Simulation summary

According to PBE, BaZnOSe (Pm) (+1.5% equibiaxial strain in (001)) has a theoretical minimum vertical band gap of 1.061 eV. According to HSE03, a 2D form of Ga2Te2ClI (+1.5% in-plane biaxial strain) has a theoretical minimum vertical band gap of 2.467 eV. According to HSE06, Mg4HfTiO8 (P2221) (+0.8% equibiaxial strain in (001)) has a theoretical minimum vertical band gap of 5.374 eV. According to HSE06@PBE, HfZrGe4Si2O16 (C2/m) has a theoretical minimum vertical band gap of 3.675 eV. At the GFN1-xTB (tight binding) level, B8N7P (Cm) (uniaxial strain ∥ [100]: +1.6%) shows a theoretical minimum vertical band gap of 4.096 eV. According to HSE06@PBE, HZO (P-4m2) has a theoretical minimum vertical band gap of 6.402 eV. According to HSE06, Cs2LiInCl4 (P4mm) has a theoretical minimum vertical band gap of 4.176 eV. According to PBE, TaNbO5 (Pm) (-1.6% biaxial strain in the (001) plane) has a theoretical minimum vertical band gap of 2.622 eV. At the PBE level, bismuth titanate (C2/m) (+1.6% equibiaxial strain in (001)) shows a theoretical minimum vertical band gap of 2.422 eV. At the LDA level, Al2PAs (P3m1) (uniaxial strain ∥ [0001]: +1%) shows a theoretical minimum vertical band gap of 2.054 eV. According to PBEsol, a 2D form of gallium(II) sulfide has a theoretical minimum vertical band gap of 2.743 eV. According to PBEsol, aluminum antimonide (Pa-3) (remark: doubtful: the gap is so narrow that the bands may be crossed or inverted) has a theoretical minimum vertical band gap of 0.026 eV. As measured, AlSb (F-43m) has a smallest direct gap of 2.3 eV. According to PBE0, MoSTe (R3m) (+1.5% equibiaxial strain in (0001)) has a theoretical minimum vertical band gap of 2.518 eV. At the LAK level, titanium dioxide (P3221) (lattice parameters set to SnO2 values) shows a theoretical minimum vertical band gap of 4.185 eV. In the lab, unstrained TiO2 (anatase, I41/amd) shows a smallest direct gap of 3.98 eV (experiment quoted from earlier work). According to HSE06@PBE, Ba5Cl2Br8 (P4/n) has a theoretical minimum vertical band gap of 5.621 eV. According to PBEsol, GeSn2N4 (P21/m) (uniaxial strain ∥ [001]: +3%) has a theoretical minimum vertical band gap of 0.432 eV.